Simulation summary

When InGa3N4 (space group P-6m2) is calculated with DFT-PBE, the density is 6.234 g/cm³, the mean distance to the nearest neighbour is 2.014 Å, the lattice constant a is 3.488 Å, the lattice constant c is 9.608 Å and the mean distance from the Ga site to its first shell of neighbours is 2.081 Å.
We ran DFT (LDA) on Pt3Cd3Ge2 (space group #25) and found that its density of states within about 0.2 eV of the Fermi level is 0.347 states/eV per atom.
We ran AM05 on PbSi3CGe3 (space group #25) (on the lattice of SnSi3CGe3) and found that its density of states within about 0.2 eV of the Fermi level is 0.246 states/eV per atom.
In the lab, Na2MoO4 (Fd-3m) shows a highest zone-centre phonon of 888 cm⁻¹ (cubic spinel, powder, 300 K, Raman spectroscopy). We ran DFT-r2SCAN on Na2MoO4 (space group Fd-3m) (remark: without LO-TO splitting) and found that its top optical phonon is 910 cm-1.
We ran EAM (force field) on TiCoAl2 (space group P4/mmm) (remark: without LO-TO splitting) and found that its top optical phonon is 317 cm-1.
We ran DFT-PBE on In2GaAlN4 (space group #6) (+3% biaxial strain in the (010) plane, other dimensions held) and found that its mean distance to the nearest neighbour is 2.030 Å, its shortest distance from N to its first shell of neighbours is 1.943 Å and its longest distance from N to its first shell of neighbours is 2.259 Å.
We ran r2SCAN+rVV10 on MgZnSn2O6 (space group R3) and found that its volume is 11.2 Å³/atom.
When VMoN2 (space group #164) (+3% uniaxial strain along [0001]) is calculated with rSCAN, the density of states within about 0.2 eV of the Fermi level is 0.492 states/eV per atom and the mean Fermi velocity is 4.912 10⁵ m/s.